DFT results

Ni3Sb (space group P63/mmc), at 5 GPa by MS1 -> volume 12 Å³/atom; vs observed: Ni3Sb (Pmmn) at ambient pressure: volume 13.02 Å³/atom (diffraction)
Fe1 Li1 O3 Zn1 (space group C2, no. 5) by PET-OMat-S (machine-learned potential) -> volume 10 Å³/atom
Al2 Hf2 N5 Nb1 (space group R-3m, no. 166) by r²SCAN+SOC -> volume 10 Å³/atom
Pb1 Se5 Zn4 (space group I4/mmm, no. 139) by MACE-MPA-0 (machine-learned potential) -> volume 22 Å³/atom
Ag2 Al1 F6 Na1 (space group Fm-3m, no. 225), external pressure of 1.5 GPa by HSE06 hybrid DFT -> volume 13 Å³/atom
LaCuO3 (space group R-3c), +1% biaxial strain in the (0001) plane by MACE-MPA-0 (machine-learned potential) -> volume 12 Å³/atom; vs observed: unstrained LaCuO3 (R-3c): volume 11.54 Å³/atom (diffraction)
Ca2 O8 Ti1 Y3 (space group Cm, no. 8) by GGA-PBEsol -> volume 13 Å³/atom
Al1 Fe1 H6 Na1 (space group P312, no. 149), biaxial ε_∥ = +1.5%, (0001) plane by HSE06 hybrid DFT -> volume 9 Å³/atom
CuAgBiF8 (space group Cm), -0.75% uniaxial strain along [100] by r2SCAN meta-GGA -> volume 15 Å³/atom
MgHg2Zn2Te5 (space group Imm2) by GGA-PBEsol -> volume 32 Å³/atom
Ba2 Fe3 O9 Sr1 (space group P-3m1, no. 164) by SevenNet-0 (machine-learned potential) -> volume 13 Å³/atom
Sn4SSe3 (space group Cmmm) by r2SCAN meta-GGA -> volume 27 Å³/atom
Cu2 Ge1 S3 (space group Cm, no. 8), Imm2 ordering by PET-MAD-S 1.6 (machine-learned potential) -> volume 18 Å³/atom
Ag3 Cu7 (space group C2/m, no. 12) by r2SCAN meta-GGA -> volume 13 Å³/atom
Ga1 In4 P6 Sc1 (space group Pmm2, no. 25) by GGA-PBEsol -> volume 24 Å³/atom
S8 Sn1 V1 W2 (space group Imm2, no. 44), biaxial ε_∥ = -1.5%, (010) plane by HSE06+D3(BJ) -> volume 17 Å³/atom